Calculated properties

wurtzite ZnS, uniaxial strain ∥ [11-20]: -1.2% / PBE / hole eff. mass (directional harmonic avg.) 0.448 m₀; vs experiment: unstrained ZnS (P63mc): hole mass 0.49 m_e (in the basal plane, top)
InGa3Al2N6 in R3, -1.5% biaxial strain in the (0001) plane / PBEsol / atomic volume 11 A^3/atom
rhombohedral FeNi<sub>3</sub> in No. 166, +1% equibiaxial strain in (11-20), other strain components zero / PBEsol / mean distance to the closest neighbouring atom 2.460 Å / minimum distance from Fe to its nearest neighbors 2.460 Å / longest Fe bond length in the first coordination shell 2.487 Å
orthorhombic GaFe<sub>2</sub>O<sub>4</sub> in No. 74, +1.2% isotropic strain within the (001) plane / PBE / longest O bond length in the first coordination shell 2.087 Å / strain along the (001) plane normal -1.403 %